| Formula | Symmetry | System | Method | Remark | Result | experimental value |
|---|---|---|---|---|---|---|
| ZrSiC2 | P63mc | -2% biaxial strain in the (10-10) plane | GGA-PBEsol | doubtful: the k-points may have missed a band edge, or a crossing of bands | calculated band-gap energy 0.8 eV | - |
| Sn7Si3 | Imm2 | - | vdW-DF | - | electronic density of states near the Fermi level (within about 0.2 eV) 0.555 states/eV per atom | - |
| Ta3VSe8 (tantalum vanadium selenide) | - | two-dimensional crystal | GGA-PBEsol | doubtful | highest spin moment of any atom 0.557 μB | - |
| CaPd2As2 | I4/mmm | -1.5% biaxial strain in the (001) plane | r²SCAN | - | lattice parameter a 4.240 Å; lattice constant c 10.39 Å; calculated density 7.156 g/cm³; average nearest-neighbor distance 2.639 Å; shortest Ca–X distance (X in the first shell) 3.240 Å; maximum distance from Ca to its first-shell neighbors 3.354 Å | unstrained CaPd2As2 (ThCr2Si2-type, collapsed tetragonal, I4/mmm): a = 4.282, c = 10.088 Å (powder XRD) |
| hexagonal Zr4CdAlC2 (zirconium cadmium aluminum carbide) | P-6m2, hexagonal | - | PET-OMAD-S (machine-learned potential) | - | polycrystalline shear modulus in the Voigt-Reuss-Hill approximation 57.46 GPa; polycrystalline Young's modulus (Hill) 145.4 GPa; elastic tensor component C11 206.6 GPa; elastic tensor component C12 67.03 GPa; elastic tensor component C13 54.94 GPa; elastic tensor component C33 169.8 GPa | - |
| tetragonal Ba2HfPbO6 (barium hafnium lead oxide) | P4/mmm, tetragonal | +1.2% uniaxial strain along [001] | r²SCAN | - | average volume per atom 15 A^3/atom | - |
| TiGe3Si2N8 | Pm | - | r²SCAN | - | calculated band-gap energy 2.5 eV | - |
| monoclinic C3Si3Sn2 | Cm, monoclinic | +0.75% uniaxial strain along [001] | r²SCAN | - | average volume per atom 15 A^3/atom | - |
| trigonal WNbAlC (tungsten niobium aluminum carbide) | P-3m1, trigonal | - | LDA | - | average volume per atom 13 A^3/atom | - |
| rhombohedral Fe-Pt-Pd-Ni compound FePtPdNi | R3m, rhombohedral | +1% biaxial strain in the (10-10) plane | vdW-DF-cx | - | total magnetic moment per atom 1.0 μB/atom | - |
| trigonal AlAs3Sb2 | P3m1, trigonal | - | GGA-PBE | - | average volume per atom 32 A^3/atom | - |
| tetragonal Eu-Fe-Al compound EuFe4Al8 | I4/mmm, tetragonal | - | PBE+U | - | highest spin moment of any atom 6.680 μB | - |
| hexagonal NdGaGe (neodymium gallium germanide) | P-6m2, hexagonal | - | r²SCAN | not the ground state | electronic density of states near the Fermi level (within about 0.2 eV) 1.084 states/eV per atom; mean carrier speed at the Fermi energy 2.346 10⁵ m/s; spin polarisation of the electronic states near the Fermi level 63.35 %; highest spin moment of any atom 2.936 μB | - |
| monoclinic Pb5CdSe6 (lead cadmium selenide) | C2/m, monoclinic | - | LAK | doubtful | CBM effective mass 0.22 m_e | - |
| Cd2SbCl | R3m | - | PBE+D3(BJ) | doubtful | lattice constant c 20.40 Å | - |
| O3-NiO2 | - | +2.4% biaxial strain in the (0001) plane | PBE+D3(BJ) | doubtful | CBM effective mass 1.03 m_e | - |